HSE06+D3(BJ) run on platinum(IV) sulfide in P63mc, No. 186 finished: calculated band gap = 1.5 eV; vs experiment: PtS2 (P-3m1): band gap = 0.7 eV (powder, quoted from Hulliger)